formula  symmetry  system  method  remark  result  experimental value
Ni2In-type Zr2Al  -  -  PBEsol  -  incompressibility 110 GPa  -
ordered Ga0.75Al0.25P  I-42m  -  HSE06 with spin-orbit coupling  -  Eg (HSE06+SOC) 2.25 eV; HSE06 valence-band split-off energy 0.087 eV; VBM spin splitting (HSE06) 0.000 meV; linear spin-splitting coefficient at the valence band maximum (HSE06) 0.00 eV Å; Rashba character of the spin texture around the valence band maximum in HSE06 0.00 %; HSE06 spin splitting at the conduction band minimum 1 meV  -
(010) ordered In0.5Ga1.5O3 surface  Cm  -  r2SCAN  -  surface energy 1.4 J/m2  -
(01-12) ZnHfO3 surface  R-3c  -  r2SCAN  -  semi-local DFT electron affinity (EA) 2.25 eV; ionisation potential from a semi-local functional 6.37 eV  -
Mo26Ge  Im-3m  non-spin-polarized  r2SCAN  -  V/N 16 Å³ per atom  -
Sc2Ti3O9  C2/m  -  G0W0 with the Bethe-Salpeter equation (from r2SCAN)  estimated for the indirect exciton, with the direct one at 2.88 eV  computed G0W0+BSE optical gap 2.75 eV  -
NiAs-type IrSn  -  -  r2SCAN  -  V/N 19 Å³ per atom  volume = 19.05 Å³/atom (diffraction)
(201) La5AgTe4 surface  C2/m  -  r2SCAN  -  E_vac − EF 2.8 eV  -
Ba2Si5N8  Pmn21  -  r2SCAN+U ΔSCF, scaled to measurement  -  estimated lowest 4f→5d absorption energy of Ce³⁺ 2.78 eV  -
(11-20) ordered ThMg1.5Cd0.5 surface  P63/mmc  -  r2SCAN+rVV10  -  surface energy 1.2 J/m2  -
SbO(AsO4)  P212121  germanium-on-arsenic substitution  the study of a defect (r2SCAN, against HSE06's band edges, with one trapped carrier's self-interaction removed)  -  energy of formation of the defect with the Fermi energy at the gap centre, in the growth limit that favours it 1.65 eV  -
As2Se3  R-3m  start: HSE06  G0W0 from HSE06  -  smallest direct quasiparticle gap from G0W0 on top of HSE06 0.59 eV; Eg^dir − Eg (HSE06+G0W0) 0.00 eV  As2Se3 (phase not stated): smallest direct gap = 2.2 eV (single crystal, optical absorption and photoconduction)
SrAgP  P63/mmc  neutral vacancy on the strontium sublattice  r2SCAN  -  change in net magnetic moment per vacancy 0.00 μB  -
Tm7Ta8MnC16  P-1  -  r2SCAN  -  G-modulus 173 GPa; Young's modulus 411 GPa  -
Ca8Y7Bi8RhSe32  C2/m  -  HSEsol  -  net magnetic moment μ 0.0 μB/atom  -
MgTiNi2Sb2  I-42d  -  r2SCAN+rVV10  -  G-modulus 74 GPa; Young's modulus 185 GPa  -
Ag2CdGeS4  Pmn21  (230) surface  r2SCAN  perhaps lowered by a distortion  surface energy 0.3 J/m2  -
Ba8Bi4O3  I4/mmm  -  r2SCAN+rVV10  -  density ρ 6.27 g/cm³; E_compound − E_competing phases 96 meV atom⁻¹; cohesive energy Ec 4.22 eV per atom; total DOS at the Fermi energy 0.67 per eV per atom  -
(0001) ordered KTe0.5S1.5 surface  P-3  -  r2SCAN+rVV10  -  surface energy 0.3 J/m2  -
Li2PdSb  F-43m  -  r2SCAN+rVV10  -  net magnetic moment μ 0.0 μB/atom  -
Sb3AsTe6  P21/m  -  r2SCANh  -  ΔHf -0.1 eV per atom  -
YRh16Pt7  Cm  -  r2SCAN  -  G-modulus 119 GPa; Young's modulus 309 GPa  -
Pb3TeO6  C2/m  -  vdW-DF-cx  -  net magnetic moment μ 0.0 μB/atom  -
NdNi6Ge4  P-6m2  magnesium in an interstitial position  r2SCAN  with one Ni atom pushed out of its site, with the framework broken  binding energy of an extra magnesium atom to the host lattice -2.42 eV  -